In experiments on unstrained SrZn2Sb2 (P-3m1), a = 4.5, c = 7.716 Å (polycrystal, powder X-ray diffraction). Calculations on SrZn2Sb2 (No. 164) (+2.4% uniaxial strain along [1-100]) with r2SCAN meta-GGA yield a lattice constant a of 4.587 Å, a lattice constant c of 7.690 Å, a density of 5.556 g/cm³, a mean distance to the nearest neighbour of 2.844 Å, a shortest distance from Zn to its first shell of neighbours of 2.717 Å and a longest distance from Zn to its first shell of neighbours of 2.785 Å.
With r2SCAN meta-GGA, we obtain for BaCdPt (No. 129) (-1.2% biaxial strain in the (001) plane) a lattice constant a of 4.471 Å, a lattice constant c of 8.146 Å, a density of 9.072 g/cm³, a mean distance to the nearest neighbour of 3.019 Å, a shortest distance from Pt to its first shell of neighbours of 2.871 Å and a longest distance from Pt to its first shell of neighbours of 2.871 Å.
Calculations on TaMoS2Se2 (No. 160) with rev-vdW-DF2 yield a lattice constant a of 3.315 Å, a lattice constant c of 37.20 Å, a density of 7.021 g/cm³ and a mean distance to the nearest neighbour of 2.488 Å.
Calculations on C3I3N3 (No. 167) (at 3 GPa) with HSE06+D3 yield a lattice constant a of 7.627 Å, a lattice constant c of 20.57 Å, a density of 4.411 g/cm³ and a mean distance to the nearest neighbour of 1.573 Å.
Calculations on C16H10ZnN4O2 (P-1) (at 6 GPa) with HSE06+D3 yield a lattice constant a of 3.402 Å, a lattice constant b of 8.153 Å, a lattice constant c of 10.10 Å, a density of 2.194 g/cm³, a mean distance to the nearest neighbour of 1.194 Å and a shortest distance from O to its first shell of neighbours of 1.291 Å.
Measurements on ZrSe2O6 (phase not stated) find a density of 4.3 g/cm³. Calculations on ZrSe2O6 (No. 164) with r2SCAN+D3(BJ) yield a lattice constant a of 5.560 Å, a lattice constant c of 5.282 Å, a density of 4.053 g/cm³, a mean distance to the nearest neighbour of 1.733 Å, a shortest distance from O to its first shell of neighbours of 1.691 Å and a longest distance from O to its first shell of neighbours of 1.691 Å.
Calculations on Nb2Pt2S6TeSe (Cm) with DFT (PBEsol) yield a lattice constant a of 11.34 Å, a lattice constant b of 7.005 Å, a lattice constant c of 8.069 Å, a density of 6.876 g/cm³, a mean distance to the nearest neighbour of 2.419 Å and a β of the conventional cell of 132.7 °.
Calculations on MgRhCo2C (P4/mmm) (+1.5% biaxial strain in the (001) plane) with DFT (PBEsol) yield a lattice constant a of 3.805 Å, a lattice constant c of 3.974 Å, a density of 7.417 g/cm³, a mean distance to the nearest neighbour of 2.077 Å, a shortest distance from C to its first shell of neighbours of 1.903 Å and a longest distance from C to its first shell of neighbours of 1.987 Å.
With r2SCAN meta-GGA, we obtain for CoNi4Si10 (C2/m) (-2% uniaxial strain along [001]) a lattice constant a of 12.54 Å, a lattice constant b of 3.810 Å, a lattice constant c of 9.083 Å, a density of 5.036 g/cm³, a mean distance to the nearest neighbour of 2.285 Å and a shortest distance from Ni to its first shell of neighbours of 2.282 Å.
With DFT (PBEsol), we obtain for AgSiBi2Te4 (No. 10) (at 2 GPa) a lattice constant a of 7.622 Å, a lattice constant b of 4.136 Å, a lattice constant c of 7.157 Å, a density of 8.246 g/cm³, a mean distance to the nearest neighbour of 2.916 Å and a mean distance from the Si site to its 6 nearest neighbours of 2.838 Å.
Measurements on CrN (cubic, Fm-3m) find a density of 6.14 g/cm³ (theoretical). With r2SCAN meta-GGA, we obtain for chromium(III) nitride (No. 194) a lattice constant a of 2.687 Å, a lattice constant c of 10.27 Å, a density of 6.827 g/cm³, a mean distance to the nearest neighbour of 2.009 Å, a shortest distance from Cr to its first shell of neighbours of 2.005 Å and a longest distance from Cr to its first shell of neighbours of 2.022 Å.
As measured, CO (P213) has a = 5.64 Å (X-ray diffraction) and a density of 1.05 g/cm³ (solid, corrected to 0 K). Calculations on α-carbon monoxide (No. 198) with HSE06+D3 yield a lattice constant a of 5.606 Å, a density of 1.056 g/cm³ and a mean distance to the nearest neighbour of 1.131 Å.
Calculations on Pt5Cu3 (Cmmm) with r2SCAN meta-GGA yield a lattice constant a of 7.462 Å, a lattice constant b of 7.776 Å, a lattice constant c of 3.856 Å, a density of 17.30 g/cm³ and a mean distance to the nearest neighbour of 2.659 Å.
With DFT (PBEsol), we obtain for TiPtSi2 (No. 47) a lattice constant a of 3.478 Å, a lattice constant b of 3.864 Å, a lattice constant c of 4.144 Å, a density of 8.919 g/cm³ and a mean distance to the nearest neighbour of 2.599 Å.
In the lab, unstrained Ta (Im-3m) shows a density of 16.7 g/cm³. In the lab, unstrained Ta (cubic, Im-3m) shows a = 3.303 Å. With r2SCAN meta-GGA, we obtain for Ta (Im-3m) (+1% biaxial strain in the (111) plane) a lattice constant a of 3.314 Å, a density of 16.51 g/cm³, a mean distance to the nearest neighbour of 2.830 Å, a shortest distance from Ta to its first shell of neighbours of 2.830 Å, a longest distance from Ta to its first shell of neighbours of 2.884 Å and a strain normal to the (111) plane of -1.113 %.
With DFT (PBEsol), we obtain for Mn2Fe4CoNi5 (Pmm2) a lattice constant a of 2.449 Å, a lattice constant b of 3.517 Å, a lattice constant c of 14.73 Å, a density of 8.975 g/cm³, a mean distance to the nearest neighbour of 2.429 Å and a shortest distance from Co to its first shell of neighbours of 2.397 Å.
Calculations on CuGe2Bi3 (No. 9) (at 1 GPa) with r2SCAN meta-GGA yield a lattice constant a of 7.613 Å, a lattice constant b of 13.24 Å, a lattice constant c of 7.630 Å, a density of 7.656 g/cm³, a mean distance to the nearest neighbour of 2.632 Å and a mean distance from the Bi site to its 4 nearest neighbours of 2.703 Å.
Calculations on Y3Ru2Au (No. 123) with DFT (PBEsol) yield a lattice constant a of 3.387 Å, a lattice constant c of 10.48 Å, a density of 9.199 g/cm³ and a mean distance to the nearest neighbour of 2.924 Å.
With r2SCAN meta-GGA, we obtain for Pb2Cd3S4Se (No. 160) a lattice constant a of 4.241 Å, a lattice constant c of 57.15 Å, a density of 5.366 g/cm³ and a mean distance to the nearest neighbour of 2.641 Å.
When GeS2 (P42/nmc) is measured, a = 3.469, c = 10.975 Å (powder, Rietveld refinement). When GeS2 (orthorhombic, Fdd2) is measured, the density is 2.94 g/cm³ (single crystal). Calculations on germanium disulphide (No. 137) with rVV10 yield a lattice constant a of 3.540 Å, a lattice constant c of 10.88 Å, a density of 3.331 g/cm³ and a mean distance to the nearest neighbour of 2.279 Å.
Calculations on NbRuIrCu (No. 47) (-1.2% biaxial strain in the (001) plane) with r2SCAN meta-GGA yield a lattice constant a of 3.574 Å, a lattice constant b of 3.875 Å, a lattice constant c of 4.056 Å, a density of 13.29 g/cm³, a mean distance to the nearest neighbour of 2.636 Å and a shortest distance from Nb to its first shell of neighbours of 2.636 Å.
With r2SCAN meta-GGA, we obtain for Co4Ni (Immm) (+1.6% biaxial strain in the (100) plane) a lattice constant a of 2.442 Å, a lattice constant b of 3.566 Å, a lattice constant c of 12.58 Å, a density of 8.927 g/cm³, a mean distance to the nearest neighbour of 2.442 Å and a shortest distance from Co to its first shell of neighbours of 2.442 Å.
With HSE06+D3, we obtain for ZrICl (C2/m) a lattice constant a of 15.16 Å, a lattice constant b of 3.548 Å, a lattice constant c of 6.384 Å, a density of 5.125 g/cm³ and a mean distance to the nearest neighbour of 2.739 Å.
Calculations on Hf2ZrNi4Si4 (No. 71) (-1% uniaxial strain along [001]) with r2SCAN meta-GGA yield a lattice constant a of 3.840 Å, a lattice constant b of 6.370 Å, a lattice constant c of 12.46 Å, a density of 8.665 g/cm³, a mean distance to the nearest neighbour of 2.432 Å and a shortest distance from Ni to its first shell of neighbours of 2.312 Å.
With r2SCAN meta-GGA, we obtain for NbTi2Si3C6 (No. 156) a lattice constant a of 3.202 Å, a lattice constant c of 16.13 Å, a density of 4.000 g/cm³ and a mean distance to the nearest neighbour of 1.938 Å.
Calculations on RhSn (No. 62) (+1.2% biaxial strain in the (100) plane) with r2SCAN meta-GGA yield a lattice constant a of 5.768 Å, a lattice constant b of 3.952 Å, a lattice constant c of 6.686 Å, a density of 9.658 g/cm³, a mean distance to the nearest neighbour of 2.669 Å and a shortest distance from Rh to its first shell of neighbours of 2.669 Å.
Measurements on C10H4Br2N4S4 (P21/c) find a = 11.234, b = 6.05, c = 11.38 Å (single crystal, 296 K, single-crystal X-ray diffraction, on the paper's own axes). With r2SCAN+D3(BJ), we obtain for C10H4Br2N4S4 (P21/c) (at 3 GPa) a lattice constant a of 10.79 Å, a lattice constant b of 6.125 Å, a lattice constant c of 10.04 Å, a density of 2.504 g/cm³, a mean distance to the nearest neighbour of 1.344 Å and a shortest distance from H to its first shell of neighbours of 1.075 Å.
With r2SCAN meta-GGA, we obtain for La4OsRhFe2Si8 (No. 8) (+1% biaxial strain in the (001) plane) a lattice constant a of 8.549 Å, a lattice constant b of 8.268 Å, a lattice constant c of 8.785 Å, a density of 6.534 g/cm³, a mean distance to the nearest neighbour of 2.567 Å and a shortest distance from Rh to its first shell of neighbours of 2.339 Å.
With HSE06 hybrid DFT, we obtain for Ti2RuNiSb2 (I-42d) a lattice constant a of 5.984 Å, a lattice constant c of 11.94 Å, a density of 7.751 g/cm³ and a mean distance to the nearest neighbour of 2.559 Å.
With r2SCAN meta-GGA, we obtain for Ge5SSe2Te2 (No. 166) a lattice constant a of 4.048 Å, a lattice constant c of 49.33 Å, a density of 5.753 g/cm³, a mean distance to the nearest neighbour of 2.839 Å, a shortest distance from Ge to its first shell of neighbours of 2.755 Å and a longest distance from Ge to its first shell of neighbours of 2.945 Å.
Calculations on Ti6MnCo (No. 139) (at 4.5 GPa) with r2SCAN meta-GGA yield a lattice constant a of 4.176 Å, a lattice constant c of 13.37 Å, a density of 5.712 g/cm³, a mean distance to the nearest neighbour of 2.606 Å, a shortest distance from Mn to its first shell of neighbours of 2.544 Å and a longest distance from Mn to its first shell of neighbours of 2.544 Å.
With r2SCAN meta-GGA, we obtain for MgSc4Al5 (No. 123) (-1.5% biaxial strain in the (001) plane) a lattice constant a of 3.143 Å, a lattice constant c of 19.28 Å, a density of 2.957 g/cm³, a mean distance to the nearest neighbour of 2.936 Å, a shortest distance from Mg to its first shell of neighbours of 2.904 Å and a longest distance from Mg to its first shell of neighbours of 3.143 Å.